First-principles data

ScAlSi (space group Cmcm, #63) was studied in DFT-r2SCAN, where its phonon-limited resistivity along the most conductive direction at room temperature equals 12.12 μΩ cm, its ρ$_{max}$/ρ$_{min}$ over crystal directions equals 2.42, its phonon contribution to the resistivity at 77 K (Ziman formula, r2SCAN meta-GGA) equals 1.42 μΩ cm, its phonon-limited temperature coefficient of resistivity α (r2SCAN, 300 K) equals 0.40 % per K, its Drude momentum relaxation time at room temperature calculated with r²SCAN equals 16.9 fs and its intraband plasma energy at the r2SCAN level equals 4.20 eV.
Within r2SCAN+rVV10, CaCoSi (space group P4/nmm, #129) is found to have a magnetic moment per atom of 0.00 μB/atom.
Ge$_2$TaSe$_4$ (space group P3m1, #156) was studied in DFT-r2SCAN, where its atomic volume equals 25.5 Å³ per atom.
MgGeTeO$_6$ (space group P312, #149) was studied in DFT-HSE06, where its magnetic moment per atom equals 0.00 μB/atom.
Na$_2$SnOTe (space group Immm, #71) (gap: own, wavelength: 589, thickness: 500) was studied in r2SCAN with independent particles and r2SCAN's gap, at long wavelengths, where its static refractive index in the independent-particle approximation equals 3.34 and its zero-frequency birefringence at the independent-particle level equals 2.346.
Within PBEsol, from the optical spectrum, CaCuSbAs (space group P4/nmm, #129) (wavelength: 633, thickness: 10) is found to have a plasma frequency of the conduction electrons of 5.41 eV.
Within DFT-r2SCAN, double perovskite LiLa$_2$TaO$_6$ is found to have a ρ$_{calc}$ of 7.21 g/cm³, a signed distance to the hull of all other phases (positive above) of 3 meV per atom and a cohesion energy of 6.84 eV atom⁻¹.
In experiments on TiSi2 (Fddd), the volume is 14.14 Å³/atom (diffraction). Within DFT-r2SCAN, C40 titanium disilicide (space group P6$_2$22, #180) is found to have an atomic volume of 14.0 Å³ per atom.
LiZrRuRh (space group F$\bar{4}$3m, #216) was studied in r2SCAN+rVV10, where its ΔE$_f$ equals -0.36 eV atom⁻¹.
ZrB (zirconium monoboride) (space group Cmcm, #63) was studied in DFT-r2SCAN (remark: the magnetic order is undecided), where its magnetic moment per atom equals 0.12 μB/atom.
BaIn$_4$ (space group I4/mmm, #139) was studied in DFT-r2SCAN, where its solar absorptance α$_s$ (flat surface) equals 37 %, its negative of the ratio of the real to the imaginary part of the permittivity at 532 nm equals 0.22, its reflectance R at λ = 532 nm equals 62 %, its visible light transmission (VLT) at 10 nm film thickness equals 16 % and its polarization contrast in reflectance at 532 nm equals 1 points.
NaZn$_2$GaO$_4$ (space group Pmn2$_1$, #31) was studied in DFT-r2SCAN, where its electron DOS mass equals 0.28 mₑ, its minimum directional electron effective mass equals 0.28 mₑ, its heaviest principal electron mass equals 0.29 mₑ, its energy separation to the next conduction band at the CBM equals 4.04 eV, its hole density-of-states effective mass equals 2.89 mₑ and its effective hole mass m$_h$* along the direction of smallest mass equals 1.65 mₑ.
YTl$_3$O (space group P4/nmm, #129) was studied in r2SCAN+rVV10, from the Fermi surface, where its direction-averaged plasma frequency equals 4.63 eV.
Within DFT-r2SCAN, La$_2$Ir$_3$Si (space group R$\bar{3}$m, #166) is found to have a ρ$_{calc}$ of 13.06 g/cm³, a cohesion energy of 6.52 eV atom⁻¹ and a density of states at the Fermi energy of 0.543 per eV per atom.
Tl$_2$Cu$_2$ZrSe$_4$ (space group C2/m, #12) (temperature: 300) was studied in DFT-r2SCAN, where its 4-phonon to total scattering rate ratio for heat-carrying modes (phonon BTE, r2SCAN, 300 K) equals 19 % and its mean free path above which phonons carry half of the heat at room temperature (Boltzmann transport, r²SCAN) equals 5.0 nm.
Within DD-r2SCANH with spin-orbit coupling, MgCd(SCN)$_4$ (space group I$\bar{4}$, #82) is found to have a calculated E$_{gap}$ of 6.17 eV.
When AgPbBiSe3 (cubic, Fm-3m) is measured, the band gap is 0.48 eV. Within DFT-HSE06, AgPbBiSe$_3$ (space group P3m1, #156) is found to have a calculated E$_{gap}$ of 0.78 eV.
CsNbWO$_6$ (space group P4$_1$, #76) was studied in BEEF-vdW, where its magnetic moment per atom equals 0.00 μB/atom.
In experiments on CuS (P63/mmc), the volume is 16.82 Å³/atom (55 K, diffraction). CuS (copper monosulfide) (space group P$\bar{6}$m2, #187) was studied in DFT-PBEsol, where its atomic volume equals 16.3 Å³ per atom.
ThS (thorium monosulfide) (space group Fm$\bar{3}$m, #225) (element: Th) was studied in PBEsol, harmonic, where its 1D u$_{rms}$ (Th, 298 K, PBEsol) equals 0.073 angstrom.
Within DFT-r2SCAN, Ti$_2$SnSb$_3$ (space group Fmm2, #42) is found to have a ρ$_{calc}$ of 7.39 g/cm³, a signed distance to the hull of all other phases (positive above) of 34 meV per atom, a cohesion energy of 3.74 eV atom⁻¹ and a density of states at the Fermi energy of 0.58 per eV per atom.
HfSiS (space group P4/nmm) was studied in DFT-r2SCAN, where its ρ$_{calc}$ equals 7.94 g/cm³, its signed distance to the hull of all other phases (positive above) equals -74 meV per atom, its cohesion energy equals 5.92 eV atom⁻¹ and its density of states at the Fermi energy equals 0.12 per eV per atom.
In$_3$IBr$_2$ (space group Cmcm, #63) was studied in r2SCAN+rVV10, where its lowest optical phonon frequency ω$_{opt}$(Γ) equals 21 cm-1, its wavenumber of the highest vibrational mode at the Brillouin zone center with TO–LO splitting equals 129 cm-1 and its average frequency of the IR-active modes equals 33 cm-1.
Within r2SCAN+D4, AuSbTe (space group P3m1, #156) is found to have a ΔE$_f$ of -0.08 eV atom⁻¹.